Calculated properties

We ran MACE-MPA-0 (machine-learned potential) on rhombohedral IrCo3Si4 (No. 146) and found that its bulk modulus is 252 GPa.
We ran PET-OMat-S (machine-learned potential) on cubic NaBaSnBiO6 (No. 216) and found that its volume per atom is 14.8 Å^3/atom.
We ran PET-MAD-S 1.6 (machine-learned potential) on cubic SnZrO3 (No. 221) (at 5 GPa) and found that its GH is 82.31 GPa, its isotropic Young's modulus in the Voigt–Reuss–Hill (VRH) scheme is 215.2 GPa, its elastic stiffness constant C11 is 364.6 GPa, its elastic stiffness constant C12 is 96.35 GPa, its elastic stiffness constant C44 is 58.70 GPa and its Poisson's ratio from the Hill-averaged bulk and shear moduli is 0.307.
We ran r²SCAN on AgCu2Sn (P-6m2) (-0.8% biaxial strain in the (0001) plane) and found that its N(E) within ~0.2 eV of EF is 0.399 states/eV per atom, its average Fermi velocity is 9.985 10⁵ m/s, its strain energy Es is 1.148 meV/atom and its avg. in-plane stress (+ = tension) is -1.187 GPa.
We ran GFN1-xTB (tight binding) on SnGe2Si2 (Cm) (+1.5% biaxial strain in the (001) plane) and found that its strain energy Es is 3.873 meV/atom and its avg. in-plane stress (+ = tension) is 1.657 GPa.
We ran WC on tetragonal NbCo2Ni (No. 123) and found that its ΔEf is -0.26 eV per atom.
We ran r²SCAN on trigonal Ru6Ir (No. 164) (+1.6% biaxial strain in the (10-10) plane, other dimensions held) and found that its N(E) within ~0.4 eV of EF is 0.862 states/eV per atom, its strain energy Es is 16.83 meV/atom and its avg. in-plane stress (+ = tension) is 12.23 GPa.
We ran WC on hexagonal LaCl3 (remark: doubtful) and found that its harmonic average of the effective mass of holes over crystal directions is 1.738 mₑ.
When tetragonal Hf2SnSiO8 (No. 119) is calculated with SevenNet-l3i5 (machine-learned potential), the bulk modulus is 196 GPa.
When rhombohedral ordered ZnS0.6Se0.4 (No. 160) (+1.5% biaxial strain in the (10-10) plane) is calculated with LDA, the c-axis length is 47.71 Å, the mass density is 4.777 g/cm3, the mean nearest-neighbour (NN) spacing is 2.342 Å, the minimum distance from Se to its nearest neighbors is 2.388 Å, the first-shell Se bond distance (max.) is 2.437 Å and the lattice strain Δd/d0 of the (10-10) planes is -1.264 %.
We ran PET-OMat-S (machine-learned potential) on beta-Si3N4 (No. 176) (started as P63/m) and found that its ΔEf is -1.16 eV per atom. In experiments on it, the formation enthalpy is -828 kJ/mol (powder, 298.15 K, fluorine combustion calorimetry).
When alpha-Hg (R-3m) is calculated with r²SCAN, the theoretical bandgap energy is 0.00 eV. In the lab, it shows a band gap of 0 eV (solid, a metal, no gap).
When scheelite-type NaO4I (No. 88) (+3% biaxial strain in the (001) plane) is calculated with LDA, the effective mass of electrons is 0.53 mₑ.
When trigonal ordered AlSe0.625S0.375 (No. 156) (on the lattice of Ga8Se5S3) is calculated with PBE+D3(BJ), the lowest Γ-point phonon frequency excluding acoustic modes (imaginary reported as negative) is 18.35 cm⁻¹.
When rhombohedral LiF2H (No. 166) (+2% biaxial strain in the (0001) plane, other dimensions held) is calculated with GW (G0W0 from PBE), the theoretical bandgap energy is 12.27 eV.
We ran PBE+D3(BJ) on tetragonal ordered Sn0.5Ge0.5O2 (No. 119) (+2.4% uniaxial strain along [001]) and found that its strain energy Es is 2.963 meV/atom and its longitudinal stress in uniaxial tension (+) or compression (−) is 3.045 GPa.